DFT results

Q: What does HSE06 give for SnCdSe2 (P3m1, no. 156)?
A: The computed direct gap Eg,dir is 0.669 eV.

Task: estimate the LDA (VWN) result for NiAl2 (Fm-3m).
Answer: density of states within about 0.2 eV of the Fermi energy 0.430 states/eV per atom and ⟨vF⟩ 8.974 10⁵ m/s

Q: What does WC give for V6C3B (R3) (on the lattice of V6C3N)?
A: The density of states within about 0.2 eV of the Fermi energy is 0.529 states/eV per atom.

Task: estimate the AM05 result for Ti3Ru (Fm-3m, no. 225) (at 7.5 GPa).
Answer: density of states within about 0.2 eV of the Fermi energy 1.672 states/eV per atom, ⟨vF⟩ 3.282 10⁵ m/s and largest local spin magnetic moment μ_spin 0.000 μB

Task: estimate the PBEsol result for Sr10N4SeS3 (P1, no. 1) (-2% biaxial strain in the (010) plane).
Answer: V/N 24.0 Å³ per atom

Task: estimate the SevenNet-0 (machine-learned potential) result for Co8NiAg (P3m1) (+1% biaxial strain in the (11-20) plane).
Answer: V/N 11.9 Å³ per atom

Task: estimate the r2SCAN result for ZnIn2PbAs4 (I-42m, no. 121).
Answer: formation enthalpy -0.27 eV/atom

Task: estimate the PBEsol result for Cu2ZnSiS4 (Pc, no. 7) (-3% biaxial strain in the (001) plane).
Answer: effective mass of electrons 0.29 m_0

Q: What does r2SCAN give for HgMg2Zn2SeTe4 (Cm) (-1% biaxial strain in the (010) plane)?
A: The V/N is 30.2 Å³ per atom.

Task: estimate the WC result for In2Al4N5P (P3m1).
Answer: density of states within about 0.4 eV of the Fermi energy 0.048 states/eV per atom

Task: estimate the r2SCAN result for PdAu2In (P3m1, no. 156) (-2.25% uniaxial strain along [11-20], other dimensions held).
Answer: average nearest-neighbor distance 2.767 angstrom, minimum first-shell coordination distance d_min of In 2.713 angstrom and longest In–neighbour distance in the first coordination sphere 3.088 angstrom

Q: What does HSE06+D3(BJ) give for 1T-ZrTe2 (+0.8% uniaxial strain along [1-100])?
A: The computed energy gap is 0.00 eV.

Task: estimate the PET-MAD-S 1.6+D3(BJ) (machine-learned potential) result for C7H5BrO2 (P2_1, no. 4).
Answer: V/N 10.9 Å³ per atom

Task: estimate the M06-SX result for huanzalaite (MgWO4) (+1% biaxial strain in the (001) plane, other dimensions held).
Answer: computed direct gap Eg,dir 5.644 eV
As measured, unstrained MgWO4 (wolframite, monoclinic, P2/c) has a band gap of 4.06 eV.

Q: What does r2SCAN give for TaPdNi2 (P4/mmm, no. 123)?
A: The formation enthalpy is -0.19 eV/atom.

Q: What does rev-vdW-DF2 give for 1T-PtS2 (P-3m1, no. 164)?
A: The Voigt–Reuss–Hill shear modulus is 39.60 GPa, the Hill-averaged Young's modulus is 94.82 GPa, the single-crystal elastic constant C11 is 209.9 GPa, the single-crystal elastic constant C12 is 62.67 GPa and the single-crystal elastic constant C13 is 29.38 GPa.

Q: What does HSE06 give for YbH4N2 (I41/amd) (remark: 4f levels left out)?
A: The computed direct gap Eg,dir is 4.071 eV and the mh* (harmonic average over directions) is 0.984 m_0.

Q: What does PBEsol give for CoNi (P-3m1, no. 164)?
A: The V/N is 10.4 Å³ per atom.

Task: estimate the optB88-vdW result for CSe2 (P4_2/mnm, no. 136) (remark: without LO-TO splitting).
Answer: highest optical phonon frequency at Γ 1240 1/cm

Q: What does LDA give for NiAgAl2 (Imm2, no. 44) (remark: doubtful: it includes the strain energy of another functional's geometry)?
A: The formation enthalpy is -0.23 eV/atom.

Q: What does r2SCAN give for Na3TaSe4 (I-42m, no. 121)?
A: The formation enthalpy is -1.15 eV/atom.

Task: estimate the LDA result for UAu2 (P6/mmm, no. 191) (remark: not the ground state; without LO-TO splitting).
Answer: highest optical phonon frequency at Γ 151 1/cm

Q: What does HSE06 give for CaRh3Si2 (P6/mmm, no. 191)?
A: The computed energy gap is 0.00 eV.

Q: What does PET-OMat-S (machine-learned potential) give for CdZn5STe3Se2 (Pm, no. 6)?
A: The frequency of the lowest Γ-point optical mode (negative values denote imaginary frequencies) is 33.26 1/cm.

Q: What does rev-vdW-DF2 give for Hf3MoS5Te3 (P3m1)?
A: The density of states within about 0.4 eV of the Fermi energy is 0.424 states/eV per atom.

Q: What does HSE06 give for Pb2Se3 (R-3m) (on the lattice of Sn2Se3)?
A: The density of states within about 0.2 eV of the Fermi energy is 0.472 states/eV per atom.

Task: estimate the PBEsol result for TlInCuCl2Br2 (Cmcm, no. 63).
Answer: density of states within about 0.4 eV of the Fermi energy 0.428 states/eV per atom

Task: estimate the PBEsol result for TaMoRu3Co3 (P-4m2, no. 115).
Answer: formation enthalpy -0.12 eV/atom

Task: estimate the PET-OMat-S (machine-learned potential) result for Sr2AgAuBi2 (P-4m2, no. 115).
Answer: Voigt–Reuss–Hill shear modulus 18.58 GPa, Hill-averaged Young's modulus 48.63 GPa, single-crystal elastic constant C11 67.72 GPa, single-crystal elastic constant C12 31.23 GPa, single-crystal elastic constant C13 28.21 GPa and single-crystal elastic constant C33 70.38 GPa

Task: estimate the r2SCAN result for TaRhCoPt (Pmmm, no. 47) (+1% uniaxial strain along [001]).
Answer: net magnetization 0.23 Bohr magnetons per atom

Q: What does vdW-DF-cx give for LaOsAl4 (Pmma, no. 51) (+2.4% biaxial strain in the (010) plane)?
A: The density of states within about 0.4 eV of the Fermi energy is 0.415 states/eV per atom.

Q: What does r2SCAN give for Li2Ga3AlIn2 (Immm)?
A: The ρ is 5.329 g cm⁻³, the average nearest-neighbor distance is 2.926 angstrom and the avg. NN distance at the Li site (12 neighbors) is 2.971 angstrom.